Tl2S (R3) | r2SCAN+D4 | heat of formation: -0.4 eV atom⁻¹ [measured: Tl2S (R-3): formation enthalpy -97.1 kJ/mol (298 K)]
orthorhombic W3Al2O12 | rev-vdW-DF2 | a-axis length: 12.637 Å | cell parameter along the b axis: 9.122 Å | lattice constant c: 9.202 Å
CdHgSBr (Cmmm) | vdW-DF2 | a-axis length: 9.952 Å | cell parameter along the b axis: 17.951 Å | lattice constant c: 5.670 Å
SnZnCu2S4 (I-4) | BEEF-vdW | V/N: 21 A^3/atom [measured: volume 20.02 Å³/atom (293 K, diffraction)]
C15 Al2Y | r2SCANh | single-crystal elastic constant C33: 194 GPa | single-crystal elastic constant C44: 65.3 GPa | single-crystal elastic constant C66: 65.3 GPa
olivine-type Cd2GeO4 (Pnma), structure relaxed at the r²SCAN level | TASK | calculated band gap E_g: 2.8 eV [measured: band gap 3.15 eV (powder, photoelectrolysis spectra)]
NbCuK2S4 (Fddd) | r²SCAN | cohesive energy: 4.21 eV atom⁻¹
LiH3Se2O6 (Pc) | B3LYP (remark: it relaxed far from the starting structure) | V/N: 12 A^3/atom [measured: volume 10.82 Å³/atom (diffraction)]
BaHgSe2 (Pmc21) | PBE+D3 | calculated band gap E_g: 0.9 eV [measured: band gap 1.56 eV (optical diffuse reflectance spectroscopy)]
YIG (Fe5Y3O12) | PBE | single-crystal elastic constant C33: 232 GPa | single-crystal elastic constant C44: 66.2 GPa | single-crystal elastic constant C66: 66.2 GPa [measured: C44 76.4 GPa (garnet, single crystal, 298 K, adiabatic)]
cotunnite-type SrH2 (Pnma) | r2SCAN+D4 | heat of formation: -0.7 eV atom⁻¹ [measured: formation enthalpy -42.3 kcal/mol, or -0.611 eV/atom (distorted PbCl2 type)]
luberoite (Pt5Se4) | RPBE | a-axis length: 6.713 Å | cell parameter along the b axis: 4.724 Å | lattice constant c: 11.366 Å | angle β between lattice vectors a and c: 101.62 ° [measured: a = 6.584, b = 4.602, c = 11.1 Å (single crystal, X-ray diffraction, on the paper's own axes)]
EuMnO3 (Pnma) | optB86b-vdW | spin magnetic moment μ_S on the europium atom: 6.28 μB | spin magnetic moment μ_S on the manganese atom: 2.68 μB
Ca2N (R-3m) | revTPSS | heat of formation: -0.8 eV atom⁻¹
La5Ge3 (P63/mcm) | vdW-DF-cx | heat of formation: -0.7 eV atom⁻¹
Heusler Pd2HfAl (Fm-3m) | revPBE+D3 | a-axis length: 6.330 Å [measured: a = 6.373 Å (polycrystal, powder X-ray diffraction)]
B2 CoZr | AM05 | spin magnetic moment μ_S on the zirconium atom: 0.00 μB | spin magnetic moment μ_S on the cobalt atom: 0.00 μB
AgCs2F4 (Cmce) | r²SCAN | magnetization M: 0.1 μB per atom [measured: saturation moment per atom 0.1286 μB (saturation magnetization)]
MgFe2O4 (Imma) | PBE+U (remark: the highest of several in any direction) | wavenumber of the LO mode at the zone centre: 667 cm-1
Li2SiO3 (Cmc21) | LAK | heat of formation: -2.7 eV atom⁻¹ [measured: formation enthalpy -1648.1 kJ/mol (298 K)]
fcc Sr | AM05 | longitudinal sound speed: 2.77 km s⁻¹ | shear sound velocity: 1.59 km s⁻¹ | θ_D: 130 K [measured: longitudinal speed of sound 2.7 km/s, transverse speed of sound 1520 m/s, Debye temperature 147 K (compiled low-temperature limit)]
zinc-blende CdTe (F-43m) | RPBE (remark: without LO-TO splitting) | ω_max(Γ): 121 cm-1 [measured: highest zone-centre phonon 141 cm⁻¹ (Raman scattering)]
CrB-type NbB (Cmcm) | RPBE | V/N: 12 A^3/atom [measured: volume 11.39 Å³/atom (diffraction)]
cubic Co3O4 | vdW-DF3-opt2 | calculated band gap E_g: 0.3 eV
ScCl3 (R-3) | PBE | V/N: 31 A^3/atom [measured: volume 26.11 Å³/atom (293 K, diffraction)]
alpha-SnSe, r2SCAN+rVV10 optimized structure | HSE06 with spin-orbit coupling | calculated min. direct gap: 1.28 eV [measured: smallest direct gap 1.2 eV (orthorhombic, 300 K)]
tetragonal InAgSe2 | r2SCANh | heat of formation: -0.6 eV atom⁻¹ [measured: formation enthalpy -241.8 kJ/mol]
witherite (BaCO3) | HSE06 | a-axis length: 6.535 Å | cell parameter along the b axis: 5.312 Å | lattice constant c: 8.895 Å [measured: a = 6.428, b = 5.313, c = 8.896 Å (diffraction, on the paper's own axes)]
VEuO4 (I41/amd) | PBE+U | heat of formation: -2.9 eV atom⁻¹
kagome Sn2Fe3 | PBE+D3 | magnetization M: 1.2 μB per atom [measured: net moment 1.26 μB/atom (roughly, at 5 K, by magnetometry, on a single crystal)]
AlFe3 (Fm-3m) | vdW-DF3-opt2 | G (polycrystalline average): 81.1 GPa | isotropic Young's modulus: 213 GPa | isotropic Poisson ratio ν: 0.310 | single-crystal elastic constant C11: 230 GPa | single-crystal elastic constant C12: 165 GPa | single-crystal elastic constant C13: 165 GPa [measured: Young's modulus 141 GPa, C11 179 GPa (sound velocities), C12 131 GPa (sound velocities)]
Cd3Cs2Te4 (Ibam) | HSEsol | a-axis length: 6.724 Å | cell parameter along the b axis: 13.109 Å | lattice constant c: 15.363 Å [measured: a = 6.667, b = 13.01, c = 15.39 Å (diffraction, on the paper's own axes)]